{"formula": "Ni3Ag6InSb (nickel silver indium antimonide)", "sg": "Cm, no. 8", "case": "[010] axis strained uniaxially by +1%", "xc": "PBEsol", "theoretical band gap Eg [eV]": 0.00}
{"formula": "Hf-Bi compound Hf5Bi4", "sg": "I4/m, no. 87", "case": "(001) plane strained biaxially by +1.6%, remaining dimensions unchanged", "xc": "r2SCAN+rVV10", "theoretical band gap Eg [eV]": 0.00}
{"formula": "TiSn2S3Se3", "sg": "R3, no. 146", "case": "[11-20] axis strained uniaxially by +1%", "xc": "MS-PBEl", "theoretical band gap Eg [eV]": 0.26}
{"formula": "C10H24Cu2N4O8", "sg": "P-1, no. 2", "xc": "HSE06+D3(BJ)", "remark": "not the ground state", "theoretical band gap Eg [eV]": 3.36}
{"formula": "In3Te2 (indium telluride)", "sg": "R-3m, no. 166", "case": "at p = 1 GPa", "xc": "PBEsol", "theoretical band gap Eg [eV]": 0.00}
{"formula": "SbNiF6", "sg": "R-3, no. 148", "xc": "PBEsol+DMFT", "theoretical band gap Eg [eV]": 0.00}
{"formula": "Ag-Al compound Ag5Al2", "sg": "I4/mmm, no. 139", "case": "at p = 2.5 GPa", "xc": "LDA", "theoretical band gap Eg [eV]": 0.00}
{"formula": "VNiAs (vanadium nickel arsenide)", "sg": "Pnma, no. 62", "case": "[100] axis strained by +3%, remaining dimensions unchanged", "xc": "PBEsol+DMFT", "theoretical band gap Eg [eV]": 0.00}
{"formula": "Cr3Si (chromium silicide)", "sg": "Fm-3m, no. 225", "xc": "r²SCAN", "remark": "doubtful", "theoretical band gap Eg [eV]": 0.00, "measured": "Cr3Si (A15, Pm-3n): band gap 0 eV (metallic, no gap)"}
{"formula": "AgAl3In2Se8 (silver aluminum indium selenide)", "sg": "P-4, no. 81", "xc": "vdW-DF-cx", "theoretical band gap Eg [eV]": 0.66}
{"formula": "Mn-Au-Cu compound MnAu8Cu2", "sg": "C2/m, no. 12", "case": "-1.5% (100) biaxial strain", "xc": "HSEsol", "theoretical band gap Eg [eV]": 0.00}
{"formula": "CaScSb2 (calcium scandium antimonide)", "sg": "I4/mmm, no. 139", "case": "+3.6% (001) biaxial strain", "xc": "rMS-RPBEl", "theoretical band gap Eg [eV]": 0.00}
{"formula": "Mg3RuPd2InGa2", "sg": "Amm2, no. 38", "xc": "HISS", "theoretical band gap Eg [eV]": 0.00}
{"formula": "MgZnO2", "sg": "R3m", "xc": "DD-RSH-CAM", "theoretical band gap Eg [eV]": 5.21, "measured": "MgZnO2 (alloy, P63mc): band gap 4.5 eV (film)"}
{"formula": "Hg4Cd2SeTe5", "sg": "Cm", "case": "on the lattice of Hg4Zn2SeTe5", "xc": "PBEsol", "theoretical band gap Eg [eV]": 0.00}
{"formula": "Ga2SbNAs2", "sg": "P3m1", "xc": "HSEsol", "theoretical band gap Eg [eV]": 0.00}
{"formula": "TaNb2VN4 (tantalum niobium vanadium nitride)", "sg": "Pmm2, no. 25", "case": "(001) plane strained biaxially by +3%, remaining dimensions unchanged", "xc": "optB88-vdW", "theoretical band gap Eg [eV]": 0.00}
{"formula": "face-centered cubic Ta", "xc": "HSE06", "theoretical band gap Eg [eV]": 0.00, "measured": "Ta (Im-3m): band gap 0 eV (a metal, no gap)"}
{"formula": "Zn4Hg3Se3Te4", "sg": "R3m, no. 160", "case": "+2% (0001) biaxial strain", "xc": "HSE06", "theoretical band gap Eg [eV]": 0.33}
{"formula": "BaLaFeTaO6", "sg": "I-4, no. 82", "case": "[100] axis strained uniaxially by -1.6%", "xc": "PBEsol+DMFT", "theoretical band gap Eg [eV]": 1.82}
{"formula": "Fr4Mg2Se3O", "sg": "Cm, no. 8", "xc": "PBEsol0", "theoretical band gap Eg [eV]": 3.12}
{"formula": "V-Rh-Pt compound V2RhPt", "sg": "P4/mmm, no. 123", "xc": "HISS", "theoretical band gap Eg [eV]": 0.00}
{"formula": "ordered Ge1.25Si1.75C", "sg": "Pm, no. 6", "xc": "HSE06", "remark": "doubtful", "theoretical band gap Eg [eV]": 0.32}
{"formula": "C7H4Cl2O", "sg": "P21, no. 4", "case": "+1.5% (001) biaxial strain", "xc": "HSE06+D3", "theoretical band gap Eg [eV]": 3.84}